Computed values

We ran r2SCAN meta-GGA on TaRh (P4/mmm) (on the lattice of VRh) (remark: without LO-TO splitting) and found that its highest phonon wavenumber at q = 0 (without LO–TO splitting) is 279 1/cm.
We ran GGA-PBEsol on Sr₃CaO₄ (Pm3̄m) (+1% uniaxial strain along [001]) (remark: without LO-TO splitting) and found that its highest phonon wavenumber at q = 0 (without LO–TO splitting) is 340 1/cm.
We ran GGA-PBEsol on M'-lutetium orthotantalate (P2/c) (remark: without LO-TO splitting) and found that its highest phonon wavenumber at q = 0 (without LO–TO splitting) is 805 1/cm.
We ran r2SCAN meta-GGA on Ca₂BiSb₂ (Immm) (remark: without LO-TO splitting) and found that its highest phonon wavenumber at q = 0 (without LO–TO splitting) is 180 1/cm.
We ran GGA-PBEsol on Al₆NP₄As (P3m1) (remark: without LO-TO splitting) and found that its highest phonon wavenumber at q = 0 (without LO–TO splitting) is 685 1/cm.
When RuB2 (Pmmn) is calculated with r2SCAN meta-GGA (remark: without LO-TO splitting), the highest phonon wavenumber at q = 0 (without LO–TO splitting) is 833 1/cm.
We ran PET-MAD-S 1.6 (machine-learned potential) on RbKBi₂F₈ (C2/m) (remark: without LO-TO splitting) and found that its highest phonon wavenumber at q = 0 (without LO–TO splitting) is 423 1/cm.
We ran GGA-PBEsol on BaCu2Se2 (I41/amd) (remark: without LO-TO splitting) and found that its highest phonon wavenumber at q = 0 (without LO–TO splitting) is 313 1/cm.
We ran HSE06 hybrid DFT on Ag₂CdSiSeTe₃ (Cm) (-2.4% biaxial strain in the (100) plane) (remark: without LO-TO splitting) and found that its highest phonon wavenumber at q = 0 (without LO–TO splitting) is 399 1/cm.
We ran HSE06 hybrid DFT on Cs4Sn3PbSb4 (P3m1) (remark: without LO-TO splitting) and found that its highest phonon wavenumber at q = 0 (without LO–TO splitting) is 165 1/cm.
We ran GGA-PBEsol on SrPtZn (P6₃/mmc) (remark: without LO-TO splitting) and found that its highest phonon wavenumber at q = 0 (without LO–TO splitting) is 201 1/cm.
We ran GGA-PBEsol on Li₂NaTa₃O₉ (P3̄m1) (remark: without LO-TO splitting) and found that its highest phonon wavenumber at q = 0 (without LO–TO splitting) is 992 1/cm.
When YTaGe (P4/nmm) is calculated with PET-OMat-S (machine-learned potential) (remark: without LO-TO splitting), the highest phonon wavenumber at q = 0 (without LO–TO splitting) is 198 1/cm.
We ran GGA-PBEsol on Li₂InGaSe₄ (I4̄) (+2% uniaxial strain along [001]) (remark: without LO-TO splitting) and found that its highest phonon wavenumber at q = 0 (without LO–TO splitting) is 361 1/cm.
When AgRhSe2 (R3m) is calculated with PET-MAD-S 1.6+D3(BJ) (machine-learned potential) (remark: without LO-TO splitting), the highest phonon wavenumber at q = 0 (without LO–TO splitting) is 252 1/cm.
When Cu3Au2Sn (C2/m) (-3% biaxial strain in the (010) plane, other dimensions held) is calculated with PET-OMAD-S (machine-learned potential) (remark: without LO-TO splitting), the highest phonon wavenumber at q = 0 (without LO–TO splitting) is 214 1/cm.
We ran GGA-PBEsol on CaZnAg₄ (F4̄3m) (remark: without LO-TO splitting) and found that its highest phonon wavenumber at q = 0 (without LO–TO splitting) is 251 1/cm.
We ran MACE-MPA-0 (machine-learned potential) on Sr₂Cu₃Ge (R3̄m) (remark: without LO-TO splitting) and found that its highest phonon wavenumber at q = 0 (without LO–TO splitting) is 138 1/cm.
We ran r2SCAN meta-GGA on BiInS₃ (P2₁/m) (+1.6% biaxial strain in the (010) plane) (remark: without LO-TO splitting) and found that its highest phonon wavenumber at q = 0 (without LO–TO splitting) is 291 1/cm.
We ran EAM (force field) on MoAl (Fd3̄m) (remark: without LO-TO splitting) and found that its highest phonon wavenumber at q = 0 (without LO–TO splitting) is 250 1/cm.
We ran MACE-MPA-0 (machine-learned potential) on Ti₂VGe₂Si₄ (C222) (remark: without LO-TO splitting) and found that its highest phonon wavenumber at q = 0 (without LO–TO splitting) is 369 1/cm.
When In₄GaP₂Sb₃ (R3m) (+2.4% biaxial strain in the (0001) plane) is calculated with GGA-PBEsol (remark: without LO-TO splitting), the highest phonon wavenumber at q = 0 (without LO–TO splitting) is 299 1/cm.
When Li₂AuAs (P6₃/mmc) is calculated with GGA-PBEsol (remark: without LO-TO splitting), the highest phonon wavenumber at q = 0 (without LO–TO splitting) is 418 1/cm.
When NaAg₄Br₅ (I4/mmm) (on the lattice of NaAg4Cl5) is calculated with GGA-PBEsol (remark: without LO-TO splitting), the highest phonon wavenumber at q = 0 (without LO–TO splitting) is 232 1/cm.
We ran MACE-MPA-0 (machine-learned potential) on GeP₂ (germanium diphosphide) (Pa3̄) (remark: without LO-TO splitting) and found that its highest phonon wavenumber at q = 0 (without LO–TO splitting) is 464 1/cm.
When SiO₂ (silicon dioxide) (P2₁) is calculated with r2SCAN meta-GGA (remark: without LO-TO splitting), the highest phonon wavenumber at q = 0 (without LO–TO splitting) is 1259 1/cm. Experiment gives SiO2 (P42/mnm) a highest zone-centre phonon of 966.2 cm⁻¹ (Raman).
We ran r2SCAN meta-GGA on Sc₂InAlN₄ (P2/m) (remark: without LO-TO splitting) and found that its highest phonon wavenumber at q = 0 (without LO–TO splitting) is 695 1/cm.
When AlS (aluminium monosulfide) (P6₃/mmc) (at 1.5 GPa) is calculated with rVV10 (remark: without LO-TO splitting), the highest phonon wavenumber at q = 0 (without LO–TO splitting) is 490 1/cm.
When Si₂S₃O (C2) is calculated with GGA-PBEsol (remark: without LO-TO splitting), the highest phonon wavenumber at q = 0 (without LO–TO splitting) is 929 1/cm.
We ran PET-OMAD-S (machine-learned potential) on SrLaAg₂Ga₂ (P3̄m1) (-1.2% uniaxial strain along [11-20]) (remark: doubtful: it relaxed to a cell whose proportions differ from the given one's by over 8%; without LO-TO splitting) and found that its highest phonon wavenumber at q = 0 (without LO–TO splitting) is 166 1/cm.
We ran PET-OMat-S (machine-learned potential) on Sc2GaAlN4 (I-4) (remark: without LO-TO splitting) and found that its highest phonon wavenumber at q = 0 (without LO–TO splitting) is 628 1/cm.
We ran MACE-MPA-0 (machine-learned potential) on Sr₂PbSnO₆ (P2₁/c) (at 12 GPa) (remark: without LO-TO splitting) and found that its highest phonon wavenumber at q = 0 (without LO–TO splitting) is 722 1/cm.